YNi2Si2 (Pbcm) was studied in r²SCAN, where its average volume per atom equals 14.3 Å³/atom. Experimentally, YNi2Si2 (I4/mmm) has a volume of 14.97 Å³/atom (diffraction). Within r²SCAN, AuInNb6 (Pm-3) is found to have an average volume per atom of 18.2 Å³/atom. Within r²SCAN, Sc2Mg2Pt (I4/mmm) is found to have an average volume per atom of 21.0 Å³/atom. Al2Co7Fe11 (P4/mmm) was studied in r²SCAN, where its average volume per atom equals 11.5 Å³/atom. Hg4Al6Te13 (I-43m) was studied in r2SCAN+rVV10, where its average volume per atom equals 37.4 Å³/atom. Sc5Fe2Bi (P4/mmm) was studied in r²SCAN, where its average volume per atom equals 19.8 Å³/atom. Within r²SCAN, Re20Zn3Al7 (P4/mmm) is found to have an average volume per atom of 14.2 Å³/atom. beta-molybdenum diboride (R-3m) was studied in r²SCAN, where its average volume per atom equals 9.1 Å³/atom. Measurements on MoB2 (P6/mmm) find a volume of 8.36 Å³/atom (diffraction). calcium-ferrite-type CaCo2O4 was studied in r²SCAN, where its average volume per atom equals 9.3 Å³/atom. Within r²SCAN, ZrNbAl6 (P4/mmm) is found to have an average volume per atom of 16.6 Å³/atom. Within r²SCAN, Y2O3 (yttrium oxide) (R-3c) is found to have an average volume per atom of 14.6 Å³/atom. In experiments on Y2O3 (Ia-3), the volume is 14.90 Å³/atom (295 K, diffraction). Within r²SCAN, B2CoFe2 (P4/mbm) is found to have an average volume per atom of 8.7 Å³/atom. Zn8TeSe2S5 (I-4) was studied in r²SCAN, where its average volume per atom equals 21.3 Å³/atom. Within PBEsol, L12 Co3V is found to have an average volume per atom of 10.4 Å³/atom. As measured, Co3V (P6/mmm) has a volume of 11.21 Å³/atom (diffraction). Within r²SCAN, B1 indium arsenide is found to have an average volume per atom of 23.0 Å³/atom. In experiments on InAs (F-43m), the volume is 27.79 Å³/atom (diffraction). Within r²SCAN, TaNbCH (P3m1) is found to have an average volume per atom of 11.0 Å³/atom. Within PBEsol, Ta3V2Cr4 (Imma) is found to have an average volume per atom of 13.8 Å³/atom. Within r²SCAN, Ga3N2Nb6 (P6_3/mcm) is found to have an average volume per atom of 15.0 Å³/atom. HgTe (P3221) was studied in r2SCAN+rVV10, where its average volume per atom equals 30.8 Å³/atom. In the lab, HgTe (F-43m) shows a volume of 33.70 Å³/atom (diffraction). Mn2FeB2 (Cmmm) was studied in r²SCAN, where its average volume per atom equals 8.9 Å³/atom. AlFeNa2O4 (P4_1) was studied in r2SCAN+U, where its average volume per atom equals 13.2 Å³/atom. Ta2Fe (I4/mcm) was studied in PBEsol, where its average volume per atom equals 15.2 Å³/atom. B8C3Sc2Ti5 (P-3m1) was studied in r2SCAN+rVV10, where its average volume per atom equals 9.5 Å³/atom. Mg2NZr2 (P-3m1) was studied in vdW-DF-cx, where its average volume per atom equals 18.8 Å³/atom.